At the DFT-PBEsol level, tetragonal Ga2Ni3IrCo2 (space group P-4m2) shows a near-Fermi-level density of states (DOS, window half-width ≈ 0.2 eV) of 0.829 states/eV per atom, a spin polarization near the Fermi level of -42.56 % and a largest atomic spin magnetic moment of 1.458 μ_B. According to MS0, orthorhombic AgNCO (space group Cmcm) has a calculated min. direct gap of 2.409 eV. At the bond-order (force field) level, orthorhombic ZnCdTe2 (space group Fdd2) shows a volume per atom of 30.5 Å3/atom. According to DFT-PBEsol, hexagonal CoPd3 (space group P6_3/mmc) (+0.75% biaxial strain in the (0001) plane) has a total magnetic moment per atom of 0.78 μB per atom. Experimentally, unstrained CoPd3 (alloy, Fm-3m) has a saturation moment per atom of 0.85 μB (magnetic induction). According to PET-OMat-S (machine-learned potential), N-Nb2O5 (space group C2/m) (-1.2% biaxial strain in the (001) plane) has a ΔE vs. the undeformed cell of 4.977 meV atom⁻¹ and a mean biaxial stress (tension positive) of -4.518 GPa. At the DFT-r2SCAN level, cubic SnCoCu2 (space group F-43m) (on the lattice of Au2CoSn) shows a total magnetic moment per atom of 0.48 μB per atom. At the SevenNet-l3i5 (machine-learned potential) level, monoclinic CdZnPd4Mg6Si4 (space group Cm) shows a formation energy per atom of -0.40 eV atom⁻¹. At the DFT (LDA) level, tetragonal GaZnPdPt (space group P4mm) shows a near-Fermi-level density of states (DOS, window half-width ≈ 0.2 eV) of 0.289 states/eV per atom and a ⟨v_F⟩ of 8.036 10⁵ m/s.